DFT results

ZnAlBS4 (space group I-4) by LDA+U => reciprocal of the direction-averaged inverse hole effective mass 1.028 m_0
RuTi<sub>2</sub>ZrN<sub>4</sub> (space group R3m) by DFT-LDA (remark: doubtful: it includes the strain energy of another functional's geometry) => E<sub>f</sub> -1.76 eV atom⁻¹
SnInNi<sub>2</sub> (space group P6<sub>3</sub>/mmc) by DFT (r2SCAN) => average volume per atom 15.9 Å³ per atom
CaSiF6 (space group Fm-3m) by hybrid DFT (HSE06) => softest optical mode frequency at q = 0 (negative if unstable) 15.05 cm⁻¹
TcBaN<sub>3</sub> (space group Cmcm) by SevenNet-l3i5 (machine-learned potential) (remark: without LO-TO splitting) => highest optical phonon frequency at Γ 1204 cm⁻¹
HfLi<sub>2</sub>K<sub>2</sub>Te<sub>4</sub> (space group C222) by DFT (r2SCAN) => E<sub>f</sub> -1.18 eV atom⁻¹
3R-MoS<sub>2</sub> by PET-OMat-S+D3(BJ) (machine-learned potential) => average volume per atom 17.5 Å³ per atom [experimental value: volume = 17.73 Å³/atom (diffraction)]
hcp Al (space group P63/mmc) by AM05 => in-plane ρλ product 4.964 10⁻¹⁶ Ω m², ρλ along the c-axis 4.394 10⁻¹⁶ Ω m²
LuSi<sub>2</sub> (space group I4<sub>1</sub>/amd) by DFT (PBEsol) => e-ph resistivity at 300 K (I ∥ ab) 45.85 μΩ-cm, phonon-induced electrical resistivity in the c direction at 300 K 21.00 μΩ-cm, electron-phonon coupling strength λ 0.754, electronic MFP λ<sub>e</sub> (T = 300 K) 4.387 nm
Zn<sub>2</sub>HgCdTe<sub>4</sub> (space group P3m1) by DFT (r2SCAN) => reciprocal of the direction-averaged inverse hole effective mass 0.181 m_0
Bi<sub>2</sub>YLaO<sub>4</sub>Se<sub>2</sub> (space group Amm2) by DFT (r2SCAN) => reciprocal of the direction-averaged inverse hole effective mass 0.827 m_0, frequency of the highest optical mode at Γ in the computed cell 541.3 cm⁻¹, ΔH<sub>mix</sub> relative to LaBiO<sub>2</sub>Se (I4mm) and YBiO<sub>2</sub>Se (I4mm) 3.134 meV per atom
Rb2ZrCl2I4 (space group C2/m) by PET-OMAD-S (machine-learned potential) (remark: without LO-TO splitting) => highest optical phonon frequency at Γ 308 cm⁻¹